DFT results

| formula | symmetry | system | theory | remark | result | observed |
|---|---|---|---|---|---|---|
| cubic Mg₂Pb | Fm3̄m | - | PBE+D3(BJ) | doubtful | electronic DOS in a window of about ±0.2 eV centered on the Fermi energy 0.094 states/eV per atom | - |
| hexagonal C₂Y | P6/mmm | - | GGA-PBE | - | electronic DOS in a window of about ±0.2 eV centered on the Fermi energy 0.456 states/eV per atom | - |
| Ruddlesden–Popper F₄K₂Ni | - | +1.12% shear, axes [100] and [001] | SevenNet-l3i5 (machine-learned potential) | - | elastic strain energy 0.100 meV/atom; τ 0.183 GPa | - |
| tetragonal Ba₂HfTe₄ | I4/mmm | (001) in-plane biaxial strain of +1.6% | GGA-PBE | doubtful | electronic DOS in a window of about ±0.2 eV centered on the Fermi energy 0.094 states/eV per atom | - |
| rhombohedral ordered In₀.₅Ga₀.₅P₀.₅As₀.₅ | R3m | +0.75% [112̄0] uniaxial strain | HSE06@PBE | - | calculated band gap 0.69 eV | - |
| monoclinic Co₂Mn₃Pt₅ | P2/m | +3.38% shear, axes [001] and [010] | SevenNet-l3i5 (machine-learned potential) | - | elastic strain energy 3.840 meV/atom; τ 2.594 GPa | - |
| rhombohedral AlCo₈Ta₃ | R3m | under 10 GPa | GGA-PBE | - | magnetic moment 0.21 μ_B/atom | - |
| monoclinic ordered W₀.₇₅Mo₀.₂₅SSe | Cm | +1.5% shear, axes [001] and [010] | GFN1-xTB (tight binding) | - | elastic strain energy 0.946 meV/atom; τ 1.125 GPa | - |
| trigonal ordered AlTe₀.₂₅Se₀.₂₅S₀.₅ | P3m1 | +3% [112̄0] uniaxial strain | MACE-MPA-0+D3(BJ) (machine-learned potential) | - | average volume per atom 25.1 Å3/atom | - |
| hexagonal NZr | P6₃/mmc | - | LDA | - | calculated density 7.523 g cm⁻³; average nearest-neighbor distance 2.266 angstrom; unit-cell parameter a 3.147 angstrom; c lattice constant 5.415 angstrom; average of the 6 shortest interatomic distances from the Zr site 2.266 angstrom | NZr (B1, Fm-3m): density = 7.3 g/cm³ (X-ray) |
| monoclinic AuO₇SbV₂ | C2 | (001) in-plane biaxial strain of +3% | HSE | - | calculated direct gap E_g,dir 3.048 eV | - |
| HfS₂Se₂Sn | - | 2D slab, ε_xx = +1.5%, other strain components zero, x ∥ shortest lattice vector | HSEsol | - | calculated direct gap E_g,dir 1.004 eV | - |
| ordered Sn₀.₃₇₅Ge₀.₆₂₅S₀.₅Se₀.₅ | - | 2D slab | HSE | doubtful | IP 4.79 eV | - |
| hcp Ir | - | under 5 GPa | GGA-PBEsol | doubtful | mean Fermi speed 5.506 10⁵ m/s | - |
| tetragonal Ba₂LaNaO₁₂Ti₄ | P4/mmm | - | GGA-PBE | - | calculated density 5.475 g cm⁻³; average nearest-neighbor distance 2.128 angstrom; unit-cell parameter a 5.605 angstrom; c lattice constant 7.918 angstrom; avg. 1NN shell distance (Ba site) 2.998 angstrom | - |
| trigonal Ge₂Te₅Ti₂ | P3̄m1 | +2% [112̄0] uniaxial strain | r²SCAN+rVV10 | - | calculated band gap 0.00 eV | - |
| Li2MnCr3O8 | P63mc | on the lattice of Li2MnV3O8 | GGA-PBEsol | - | magnetic moment 0.79 μ_B/atom | - |
| WC-type NNb | - | - | r²SCAN | - | electronic DOS in a window of about ±0.2 eV centered on the Fermi energy 0.085 states/eV per atom; total energy with respect to the NaCl-type structure -221.4 meV/atom | - |
| cubic BiNiY | F4̄3m | lattice fixed to that of YPdBi | vdW-DF2 | without LO-TO splitting | highest Γ-point phonon frequency 129 cm^-1 | - |
| hexagonal Cs₂Te | P6₃/mmc | - | GGA-PBEsol | - | unit-cell parameter a 6.276 angstrom; c lattice constant 8.096 angstrom; calculated density 4.730 g cm⁻³; average nearest-neighbor distance 3.765 angstrom; shortest Cs nearest-neighbor distance 3.624 angstrom | Cs2Te (Pnma): density = 4.3 g/cm³ (pycnometric) |
| LaAgSb2 | P4/nmm | +2.4% biaxial strain in the (100) plane, other dimensions held | LDA | - | calculated band gap 0.00 eV | unstrained LaAgSb2 (P4/nmm): band gap = 0 eV (a metal, no gap) |
| monoclinic ordered SnS₁.₂₅Se₀.₇₅ | Cm | (001) in-plane biaxial strain of -1.5% | GGA-PBEsol | - | average volume per atom 23.8 Å3/atom | - |
| monoclinic I₂InNaO₆ | Pc | (001) in-plane biaxial strain of +0.75% | HSE06@PBE | - | calculated band gap 1.77 eV | - |
| rhombohedral ordered MnS₀.₅Se₀.₅ | R3̄m | (0001) in-plane biaxial strain of +3% | GGA-PBE | - | average volume per atom 18.8 Å3/atom | - |